Calculated properties

SnSSe (space group P2/m, #10), +1% uniaxial strain along [001] by PBE+D3(BJ) → lowest optical phonon at the zone centre (negative if imaginary) 63.76 cm⁻¹
ordered Mg0.5Cd0.5I1.25Cl0.75, two-dimensional (2D) nanosheet, +4% biaxial strain in its plane by HSE → electron affinity 3.61 eV
hexagonal sodium antimonide by GGA-PBE → calculated band gap 0.40 eV [expt.: band gap 1.1 eV (hexagonal, Na3As type, n-type)]
GaBi (space group Pm-3m) by r2SCAN+SOC → density of states within about 0.2 eV of the Fermi level 0.569 states/eV per atom
ZrTi2CrC4 (space group C2/m) by r²SCAN → density of states within about 0.2 eV of the Fermi level 0.286 states/eV per atom, spin polarisation near the Fermi level 50.34 %, largest spin moment on one atom 2.042 μB
VO2 (space group P42/mnm), on the lattice of SnO2 by r²SCAN → density of states within about 0.2 eV of the Fermi level 0.610 states/eV per atom, spin polarisation near the Fermi level 100 %, largest spin moment on one atom 1.314 μB
MoWRu4Co2 (space group P-6m2), +2% biaxial strain in the (0001) plane by revPBE → net magnetic moment 0.42 μB per atom
TaNbS5 (space group Pmn21) by MACE-MPA-0+D3(BJ) (machine-learned potential) (remark: doubtful: it relaxed to a cell whose proportions differ from the given one's by over 8%) → lowest optical phonon at the zone centre (negative if imaginary) 24.57 cm⁻¹
CoPd2Ni (space group P3m1, #156) by PET-OMat-S (machine-learned potential) → bulk modulus 174 GPa
ZnAl2 (space group P-3m1, #164), -3% biaxial strain in the (0001) plane, other dimensions held by GGA-PBE (remark: doubtful: the k-mesh, or the interpolation on it, may be too coarse) → longest distance from Zn to its first shell of neighbours 2.806 Å
YLuAl2O6 (space group I-42m, #121) by HSE06@PBE → calculated smallest direct gap 5.674 eV
AlSc4InN6 (space group C2/m, #12) by MACE-MPA-0+D3(BJ) (machine-learned potential) → volume 10.9 Å³ per atom
ordered HfSe1.5Te0.5 (space group Pm, #6) by PBE+D3(BJ) → density 7.833 g/cm³, mean distance to the nearest neighbour 2.697 Å
InAl3O6 (space group R32), -1% biaxial strain in the (0001) plane by GGA-PBEsol → strain normal to the (0001) plane 0.631 %
GeSc2SeTe3, two-dimensional (2D) nanosheet by GGA-PBEsol (remark: doubtful) → electron affinity 4.77 eV
cubic BaZrO3 (space group Pm-3m), at 3 GPa by GGA-PBEsol → volume 14.5 Å³ per atom [expt.: BaZrO3 (Pm-3m) at ambient pressure: volume 14.73 Å³/atom (diffraction)]
BiAs3Se2Te4 (space group Imm2) by SCAN → density of states within about 0.2 eV of the Fermi level 0.495 states/eV per atom
Pb3ZrTi2O9 (space group Pm) by GGA-PBEsol (remark: doubtful) → mean electron effective mass 0.95 electron masses
ZrNbC2 (space group R-3m, #166), -1.5% uniaxial strain along [0001] by PET-MAD-S 1.6 (machine-learned potential) → energy relative to the unstrained cell 3.222 meV/atom, uniaxial stress, positive in tension -5.601 GPa
Mg6Eu2YNi9 (space group P6/mmm) by PBE+U → net magnetic moment 0.79 μB per atom
Mn3FeNi12 (space group P4/mmm, #123) by SevenNet-l3i5 (machine-learned potential) → volume 11.2 Å³ per atom
RhIr3O8 (space group Cmmm) by MACE-MPA-0 (machine-learned potential) → formation energy -0.95 eV per atom
ordered In0.5Ga0.5P0.5Sb0.5 (space group Pmm2, #25), -0.8% biaxial strain in the (001) plane by GGA-PBE → longest distance from Sb to its first shell of neighbours 2.797 Å, strain normal to the (001) plane 0.733 %
magnesium tantalate (space group P-421m, #113) by LDA → calculated band gap 3.01 eV [expt.: MgTa2O6 (P42/mnm): band gap 4.28 eV (absorption edge in optical transmission)]
ZrWS2Se2 (space group Pm, #6) by GFN1-xTB (tight binding) (remark: doubtful: it relaxed to a cell whose proportions differ from the given one's by over 8%) → calculated smallest direct gap 0.110 eV
ordered Ta0.5Nb0.5Co2 (space group P-3m1, #164), +2% biaxial strain in the (0001) plane by GGA-PBE → lattice constant a 4.862 Å, lattice constant c 7.616 Å, density 10.85 g/cm³, mean distance to the nearest neighbour 2.498 Å, shortest distance from Co to its first shell of neighbours 2.371 Å, longest distance from Co to its first shell of neighbours 2.474 Å
ordered Si0.5Ge0.5 (space group R-3m, #166), on the lattice of SiSn by MACE-MPA-0 (machine-learned potential) → elastic constant C44 20.59 GPa, Poisson's ratio (Hill average) 0.087, longitudinal speed of sound in a polycrystal 4.359 km/s, transverse speed of sound in a polycrystal 2.931 km/s, elastic Debye temperature 317.4 K
Hf2CSi (space group R-3m) by GGA-PBE → volume 15.6 Å³ per atom
Hf5C3Si2 (space group C2/m, #12), at 3 GPa by LDA → volume 14.1 Å³ per atom
La3V3Tl2C2 (space group P-4m2, #115) by GGA-PBE (remark: doubtful) → largest spin moment on one atom 2.187 μB
rock-salt lead telluride, at 1.5 GPa by GGA-PBEsol → lattice constant a 6.378 Å, density 8.573 g/cm³, mean distance to the nearest neighbour 3.189 Å, shortest distance from Pb to its first shell of neighbours 3.189 Å, longest distance from Pb to its first shell of neighbours 3.189 Å, change in volume -3.046 % [expt.: PbTe (altaite, Fm-3m) at ambient pressure: density 8.164 g/cm³ (293 K); PbTe (rocksalt, Fm-3m) at ambient pressure: a = 6.462 Å (300 K)]
IrNiCu2 (space group P4mm, #99) by GGA-PBEsol → volume 11.9 Å³ per atom